First-principles data

* AuCu I, -1.5% biaxial strain in the (100) plane: HSE average volume per atom 14.6 A^3/atom [lab value: unstrained AuCu (P4/mmm): volume 14.39 Å³/atom (diffraction)]
* HfZrTiS3Se3 (Cm, monoclinic): rev-vdW-DF2 average volume per atom 22.5 A^3/atom